KLaPdO$_{3}$ in C2/m; DFT-r2SCAN; rms displacement at 298 K (Pd, a) 0.064 Å; rms displacement at 298 K (Pd, b) 0.058 Å; rms displacement at 298 K (Pd, c) 0.085 Å; rms displacement at 298 K (O, a) 0.089 Å; rms displacement at 298 K (O, b) 0.084 Å; rms displacement at 298 K (O, c) 0.112 Å
ordered Mg$_{2}$Ge$_{0.5}$Si$_{0.5}$ in P4/mmm, conduction-band electrons; r2SCAN + SOC (remark: The undoped crystal's own electrons and holes change the coefficient by 10 μV/K or more up to 10¹⁹ per cm³ at 600 K and up to 10¹⁹ at 900 K, and the second set's often at heavier doping and lower temperature too. Those values hang on the gap, and on giving electrons and holes the same relaxation time. r2SCAN usually makes a gap too narrow. HSE06 gives these bands a gap of 0.39 eV); highest power factor over relaxation time (with a coefficient of at least 100 microvolt per K, 300 K) 3.4 ×10¹⁰ W/(m K² s); highest power factor over relaxation time (with a coefficient of at least 100 microvolt per K, 600 K) 21 ×10¹⁰ W/(m K² s)
GaSbS$_{3}$ in Pnma, conduction-band electrons; HSE06 + SOC; highest power factor over relaxation time (300 K) 3.2 ×10¹⁰ W/(m K² s); highest power factor over relaxation time (600 K) 9.3 ×10¹⁰ W/(m K² s); highest power factor over relaxation time (900 K) 19 ×10¹⁰ W/(m K² s)
LiSmEu2O4 in Pnma; DFT-r2SCAN (remark: without LO-TO splitting); highest zone-center phonon 644 cm-1
monoclinic rubidium tantalate; DFT-r2SCAN; strongest infrared line 251 cm-1; strongest infrared line's intensity 723 km/mol; total infrared intensity 5316 km/mol; highest polar longitudinal frequency 881 cm-1
Fr2TlF3 in Cmcm; DFT-r2SCAN; mean on site force constant (Fr) 33 N/m; mean on site force constant (Tl) 67 N/m; mean on site force constant (F) 30 N/m
CrF$_{4}$ (chromium tetrafluoride) in C2/c; r2SCAN+U+rVV10 and HSE06; static dielectric constant 5.4
Gd$_{2}$MoO$_{3}$(SeO$_{3}$)$_{3}$ in P-1; DFT-r2SCAN; rms displacement along one axis at 0 K (Gd) 0.032 Å; rms displacement along one axis at 0 K (Mo) 0.033 Å; rms displacement along one axis at 0 K (Se) 0.036 Å; rms displacement along one axis at 0 K (O) 0.059 Å
LiPr$_{2}$(CN$_{2}$)$_{2}$F$_{3}$ in C2/c, evaluated at temperature T = 300 K; DFT-r2SCAN; median free path (heat carriers) 15 nm; median speed (heat carriers) 3.0 km/s; median lifetime (heat carriers) 4.8 ps
Cs2Pd3S4 in Fmmm; r2SCAN and r2SCAN+rVV10; highest polar longitudinal frequency 315 cm-1
Zr5InPb3 in P63/mcm; DFT-r2SCAN; rms displacement along one axis at 298 K (Zr) 0.080 Å; rms displacement along one axis at 298 K (In) 0.076 Å; rms displacement along one axis at 298 K (Pb) 0.078 Å
PbMgF$_{6}$ in R-3, conduction-band electrons; r2SCAN + SOC; highest power factor over relaxation time (300 K) 3.7 ×10¹⁰ W/(m K² s); highest power factor over relaxation time (600 K) 9.8 ×10¹⁰ W/(m K² s); highest power factor over relaxation time (900 K) 17 ×10¹⁰ W/(m K² s)
ZnMnGa$_{4}$Se$_{8}$ in P-4; r2SCAN+rVV10 and HSE06; static dielectric constant 9.3
Ba$_{2}$CaAl$_{2}$As$_{4}$ in C2/m, evaluated at temperature T = 600 K; r2SCAN+rVV10; frequency below which heat is carried (50%) 46 cm-1; frequency below which heat is carried (90%) 130 cm-1
ZnSnAs$_{2}$ (zinc tin arsenide) in P-4m2; r2SCAN+rVV10; volume 24.9 Å³/atom [expt.: ZnSnAs2 (I-42d): volume = 25.04 Å³/atom (diffraction)]
YCrS$_{3}$ in Pnma; DFT-r2SCAN; rms displacement along one axis at 0 K (Y) 0.041 Å; rms displacement along one axis at 0 K (Cr) 0.042 Å; rms displacement along one axis at 0 K (S) 0.050 Å